Calculated properties

Rb8SnGeS8 (F-43m); GGA-PBEsol; volume per atom 32.3 Å3/atom
GdFe2Sb2 (I4/mmm), (101) surface, 3.8 Å film; GGA-PBE; work function 4.28 eV
Ag2InGaSe4 (silver indium gallium selenide) (No. 82), (1 0 0) surface, thickness t = 6.0 Å; PBE+D3; E_vac − E_CBM 4.70 eV
VO2, (100) film, about 9 Å thick, with S for the outermost O; GGA-PBE; mean density of states in a window of roughly ±0.2 eV centred on EF 0.379 states/eV per atom; DOS spin polarization near EF 85.30 %; largest on-site spin moment 1.108 Bohr magnetons
ordered MoTe0.25Se1.75, 2D form; r²SCAN (remark: doubtful); E_vac − E_CBM 4.14 eV
Nb-Mo compound NbMo (No. 65), (1 0 0) surface, thickness t = 9.6 Å; SevenNet-0 (machine-learned potential); γ_surf 2.71 J m-2
GeMoSi(1 1 0) slab (No. 107), thickness t = 6.9 Å; BLYP; mean density of states in a window of roughly ±0.2 eV centred on EF 0.704 states/eV per atom
Ge2S3Sc2Se2 (No. 156); LDA (remark: doubtful: it includes the strain energy of another functional's geometry); energy relative to the composition-weighted average of Sc2Ge2Se5 and Sc2Ge2S5 in their P-3m1 forms 11.28 meV atom⁻¹
ordered Ge0.5Si0.5O2(1 0 0) slab (No. 65), thickness t = 6.1 Å; WC (remark: doubtful: it includes the strain energy of another functional's geometry); γ_surf 1.09 J m-2
Sr2ScVO6 (I4/m), neutral V-on-Sr antisite, 30-atom cell; GGA-PBEsol (remark: doubtful); largest on-site spin moment 1.342 Bohr magnetons
SnPtSe3S, sheet; GGA-PBEsol; E_vac − E_CBM 4.69 eV
Cu3AgO2 (copper silver oxide) (No. 166); GGA-PBE; electron effective mass 1.07 m_0
Sc2InAlN4 (scandium indium aluminum nitride) (No. 156), (11-20) surface, thickness t = 8.7 Å; GGA-PBE; γ_surf 1.32 J m-2
GaLiSSe (No. 156), neutral lithium vacancy (V_Li), 36-atom host supercell; PBE+D3; computed max. energy gap near EF 0.857 eV; computed E_LUMO − E_HOMO 0.000 eV
Sc2AlN3 (I4/mmm), (001) surface, 19.5 Å film; PET-OMAD-S (machine-learned potential); γ_surf 1.07 J m-2
YCoC2 (yttrium cobalt carbide) (No. 38); GGA-PBE; a-axis lattice constant 3.584 Å; unit cell dimension b 4.501 Å; length of lattice vector c 5.973 Å; volumetric mass density 5.924 g/cm³; mean NN distance 1.833 Å; minimum interatomic distance 1.382 Å [experiment: a = 3.54, b = 4.52, c = 6.03 Å (on the paper's own axes)]